Computed values

SevenNet-l3i5 (machine-learned potential) predicts that La4CS2 (Cmmm, #65) (remark: without LO-TO splitting) has a highest optical phonon frequency at Γ of 274 cm-1.

RPA@r2SCAN gives WC-type ZrSe (P-6m2) (remark: doubtful: it includes the strain energy of another functional's geometry) a ΔE_f of -1.56 eV per atom.

DFT-PBEsol gives WSi (P4/nmm) a near-Fermi-level density of states (DOS, window half-width ≈ 0.2 eV) of 0.235 states/eV per atom and an average band velocity magnitude at E_F of 4.793 10⁵ m/s.

optB86b-vdW predicts that KTl2TaO4 (Cm, #8) has an average electron effective mass of 0.74 m0.

DFT-r2SCAN predicts that strontium hexafluoroplumbate (R-3m, #166) (remark: without LO-TO splitting) has a highest optical phonon frequency at Γ of 547 cm-1.

DFT-PBEsol predicts that SiC (P42/mnm) (-1% uniaxial strain along [100]) has a cell volume per atom of 10.7 Å³/atom. When unstrained SiC (R3m) is measured, the volume is 10.36 Å³/atom (diffraction).

vdW-DF3-opt1 gives SrGa2Bi (P4/mmm) a ΔE_f of -0.38 eV per atom.

DFT-PBEsol predicts that LaYSeTe (R3m) has a room-temperature resistivity of 35.6 μΩ-cm.

PET-OMat-S (machine-learned potential) predicts that Fe6Al3VSi2 (Cmmm) (+0.8% uniaxial strain along [001]) has a cell volume per atom of 11.3 Å³/atom.

DFT-r2SCAN gives ZrCoNiGa (Imm2) a net spin moment of 0.50 μ_B/atom.

DFT-HSE06 gives AgCu4Sn (F-43m, #216) (remark: doubtful: it includes the strain energy of another functional's geometry) a ΔE_f of 0.00 eV per atom.

DFT-PBEsol gives NbPd5Zn (P4/mmm) an elastic tensor component C33 of 214.6 GPa, an elastic tensor component C44 of 97.81 GPa, a Poisson's ratio (Hill) of 0.307, a polycrystalline longitudinal elastic wave velocity v_l of 5.122 km/s, a v_t (polycrystal) of 2.701 km/s and a θ_D from the mean sound velocity of 361.7 K.

DFT-r2SCAN predicts that LaRh2SiAs (I4mm, #107) has a cell volume per atom of 18.0 Å³/atom.

DFT-r2SCAN gives AgGa3As2Se2 (P-4m2, #115) (remark: without LO-TO splitting) a highest optical phonon frequency at Γ of 278 cm-1.

DFT-r2SCAN gives FeMnNi (I4mm) (on the lattice of FePdNi) a net spin moment of 2.44 μ_B/atom.

PET-MAD-S 1.6 (machine-learned potential) predicts that Zr2As (P-62m) (remark: without LO-TO splitting) has a highest optical phonon frequency at Γ of 264 cm-1.